{"compound": "GePb4C4Sn", "space_group": "I-4", "method": "PET-OMAD-S (machine-learned potential)", "mean atomic volume [Å³/atom]": 19.8}
{"compound": "TiRuAuPt", "space_group": "Pmmm, No. 47", "method": "MACE-MPA-0 (machine-learned potential)", "mean atomic volume [Å³/atom]": 15.4}
{"compound": "CaCo2O6", "space_group": "P-31m, No. 162", "method": "PBEsol", "mean atomic volume [Å³/atom]": 11.1}
{"compound": "Ti4W", "space_group": "R-3m", "method": "PET-OMat-S (machine-learned potential)", "mean atomic volume [Å³/atom]": 16.8}
{"compound": "Mg2Cu3Sb", "space_group": "R-3m, No. 166", "method": "r²SCAN+D3(BJ)-ATM", "mean atomic volume [Å³/atom]": 16.1}
{"compound": "Cd4HgS3Te2", "space_group": "R3m, No. 160", "method": "PET-OMat-S (machine-learned potential)", "mean atomic volume [Å³/atom]": 30.2}
{"compound": "Sc6Li2CdGa3", "space_group": "Immm, No. 71", "method": "PET-OMAD-S (machine-learned potential)", "mean atomic volume [Å³/atom]": 18.9}
{"compound": "Ca2PH", "space_group": "P-3m1, No. 164", "method": "HSE06", "mean atomic volume [Å³/atom]": 24.2}
{"compound": "In4NP2Sb", "space_group": "P3m1", "method": "r²SCAN", "mean atomic volume [Å³/atom]": 25.1}
{"compound": "YBiO3", "space_group": "R-3, No. 148", "system": "at 2 GPa", "method": "r²SCAN", "mean atomic volume [Å³/atom]": 15.1}
{"compound": "MgCd4S5", "space_group": "I-4", "method": "r²SCAN", "mean atomic volume [Å³/atom]": 24.8}
{"compound": "delafossite copper aluminum oxide", "space_group": "R-3m, No. 166", "system": "uniaxial [11-20] strain of +1.6%", "method": "PET-OMat-S (machine-learned potential)", "mean atomic volume [Å³/atom]": 10.3, "lab value": "unstrained CuAlO2 (R-3m): volume = 10.04 Å³/atom (diffraction)"}
{"compound": "LiCuSc2S4", "space_group": "I-42m, No. 121", "method": "r²SCAN", "mean atomic volume [Å³/atom]": 21.7}
{"compound": "AuReO4", "space_group": "I-4, No. 82", "method": "r²SCAN", "remark": "doubtful: it relaxed to a cell whose proportions differ from the given one's by over 8%", "mean atomic volume [Å³/atom]": 18.0}
{"compound": "Al3Se2S2", "space_group": "C2/m, No. 12", "method": "SG4", "mean atomic volume [Å³/atom]": 18.4}
{"compound": "CaZrPbO5", "space_group": "P-1, No. 2", "system": "uniaxial [100] strain of -1.2%", "method": "PET-OMAD-S (machine-learned potential)", "mean atomic volume [Å³/atom]": 14.0}
{"compound": "IrO2", "space_group": "P42/mnm", "system": "+1.5% uniaxial strain along [001]", "method": "LAK", "mean atomic volume [Å³/atom]": 11.1, "lab value": "unstrained IrO2 (P42/mnm): volume = 10.68 Å³/atom (diffraction)"}
{"compound": "Li3As (lithium arsenide)", "space_group": "Fm-3m, No. 225", "method": "r²SCAN", "remark": "doubtful", "mean atomic volume [Å³/atom]": 14.0, "lab value": "Li3As (P63/mmc): volume = 16.27 Å³/atom (diffraction)"}
{"compound": "Mg2CuInS4", "space_group": "I-42m, No. 121", "method": "r²SCAN+D3(BJ)-ATM", "mean atomic volume [Å³/atom]": 21.7}
{"compound": "4H-tin disulfide", "system": "uniaxial [11-20] strain of -3.6%", "method": "PET-OMat-S+D3(BJ) (machine-learned potential)", "mean atomic volume [Å³/atom]": 22.4}
{"compound": "Cs2AuAs", "space_group": "Cmcm, No. 63", "system": "at 8 GPa", "method": "r²SCAN", "mean atomic volume [Å³/atom]": 28.9}
{"compound": "In2GaAs2Sb", "space_group": "P1, No. 1", "method": "r²SCAN", "mean atomic volume [Å³/atom]": 28.5}
{"compound": "NbIr3", "space_group": "P63/mmc", "method": "GAM", "mean atomic volume [Å³/atom]": 14.9, "lab value": "NbIr3 (Pm-3m): volume = 14.75 Å³/atom (diffraction)"}
{"compound": "NaSr2O6I", "space_group": "Fm-3m, No. 225", "method": "PBEsol", "mean atomic volume [Å³/atom]": 13.3}
{"compound": "Ca4Si2Se7S", "space_group": "Pm, No. 6", "system": "(100) biaxial strain, ε = +0.8%", "method": "PET-OMAD-S+D3(BJ) (machine-learned potential)", "mean atomic volume [Å³/atom]": 23.5}
{"compound": "MgAg2Zn3", "space_group": "P6/mmm, No. 191", "method": "HISS", "mean atomic volume [Å³/atom]": 17.6}
{"compound": "full-Heusler TiFe2Ge", "space_group": "Fm-3m", "method": "r²SCAN", "mean atomic volume [Å³/atom]": 11.8}
{"compound": "SrAgCuSi2", "space_group": "I-4m2, No. 119", "method": "SevenNet-l3i5 (machine-learned potential)", "mean atomic volume [Å³/atom]": 19.1}
{"compound": "Ca2La2Rh", "space_group": "P4/mmm", "method": "r²SCAN+rVV10", "mean atomic volume [Å³/atom]": 36.5}
{"compound": "In4AlN3Sb2", "space_group": "Imm2, No. 44", "method": "HISS", "mean atomic volume [Å³/atom]": 20.6}
{"compound": "ZrIrPtAu", "space_group": "Pmmm, No. 47", "method": "LDA", "mean atomic volume [Å³/atom]": 16.0}
{"compound": "Li2AgAuSnS4", "space_group": "I222, No. 23", "method": "PBEsol", "mean atomic volume [Å³/atom]": 20.7}